DFT results

Compound; Symmetry; System; Method; Remark; Result; experimental value
rock-salt BaO; Fm-3m; -; PW91; -; electron band mass 0.52 m₀; BaO (phase not stated): electron mass 0.59 m_e (600 K, Hall mobility)
Mn2P2As3Br2Cl; Cm; -; PBE; doubtful: it includes the strain energy of another functional's geometry; mixing energy relative to Mn2P2As3Cl3 and Mn2P2As3Br3 in the P31m structure -0.405 meV atom⁻¹; -
PtCu3Al6; P3m1; Al_Cu× (site 2 of 3), simulation box of 30 atoms; r2SCAN; -; "average outward movement of the atoms coordinating the defect site 0.047 Å; largest displacement magnitude among host-lattice atoms 0.153 Å"; -
GST; Cm; -; r2SCAN; -; V/N 31.8 Å³/atom; -
tetragonal CuMnAs; P4/nmm; V_Mn×, simulation box of 24 atoms; LDA; -; "DOS near EF (about ±0.4 eV) 0.403 states/eV per atom; spin polarization near the Fermi level -6.42 %; total spin magnetic moment of the cell 4.417 μB; largest atomic spin magnetic moment 3.320 μB"; -
HfTi4N5; R-3m; O_N (site 2 of 3), 5% O substitution; PBEsol; -; DOS near EF (about ±0.4 eV) 0.384 states/eV per atom; -
B2NP; R3m; (11-20) slab, 8.7 Å thick layer; optB88-vdW; -; VBM depth below vacuum 5.08 eV; -
TiPdSi2; P21/m; (010) slab, 3.5 Å thick layer; PBEsol; -; DOS near EF (about ±0.2 eV) 0.783 states/eV per atom; -
CaCuF4; I4/mcm; -; LDA; -; largest atomic spin magnetic moment 0.001 μB; -
3R-molybdenum diselenide; R3m; 2D slab, 1L; LDA; -; calculated energy gap 1.54 eV; MoSe2 (R3m): optical gap 1.54 eV (nanostructure, 1 layer, photoluminescence)
D023 hafnium trialuminide; I4/mmm; (100) slab, 4.0 Å thick layer; r2SCAN+rVV10; -; DOS near EF (about ±0.2 eV) 0.490 states/eV per atom; -
Pb2BrI3; P3m1; V_Br×, simulation box of 24 atoms; PBE+D3; -; "total spin magnetic moment of the cell 1 μB; largest atomic spin magnetic moment 0.305 μB"; -
indium monosulfide; R3m; 2D slab, 4 layers thick; vdW-DF-cx; -; calculated smallest direct gap 0.955 eV; bulk InS (β, orthorhombic): smallest direct gap 2.58 eV
SnGeSb4Te8; P2/m; 2D slab, 2 layers thick; LDA; -; VBM depth below vacuum 4.68 eV; -
gallium selenide; P63/mmc; (10-10) slab, 16.3 Å thick layer; LDA; -; calculated energy gap 0.00 eV; bulk GaSe (ε): band gap 2.0 eV (298 K, direct)
CdZnTe2; Pmn21; (100) slab, 4.5 Å thick layer; PBE; -; surface energy 0.15 J m-2; -
Ce2ZrS6; P-3m1; neutral Ce vacancy, 36-atom cell, from the pure elements; r2SCAN+D3(BJ)-ATM; doubtful: it includes the strain energy of another functional's geometry; energy of formation 9.46 eV; -
rhombohedral antimony telluride; R-3m; -; PBE+D3(BJ); -; V/N 31.5 Å³/atom; volume 31.24 Å³/atom (diffraction)
tantalum pentoxide; Pmmn; (010) slab, 6.5 Å thick layer; PBEsol; -; surface energy 0.80 J m-2; -
gold(I) bromide; -; Te_Br in a sheet, 5.56% Te substitution; HSE06; doubtful: the cells may differ in a second way, such as a distortion that only some of them made, so their differences needn't come from the stated change; VBM depth below vacuum 5.86 eV; -
Nb8N5; Cmmm; W_Nb (4-fold site), 1 in every 16 substituted; PET-OMAD-S (machine-learned potential); -; ΔE_sub 1.46 eV; -
Mg2CuAg3; R-3m; -; WC; doubtful: the cell and its end members may not have kept one structure; mixing energy relative to MgCu2 and MgAg2 in the Fd-3m structure 22.74 meV atom⁻¹; -
CaC2-type barium peroxide; -; K_Ba, 1 in every 8 substituted; r2SCAN; -; "total spin magnetic moment of the cell 1 μB; largest atomic spin magnetic moment 0.076 μB"; -
MgZn2O3; I-4m2; Al_Mg, (001)-oriented, in-plane biaxial strain of -2.4%, 1 of 5 sites doped; PET-MAD-S 1.6 (machine-learned potential); -; ΔE_sub -0.93 eV; -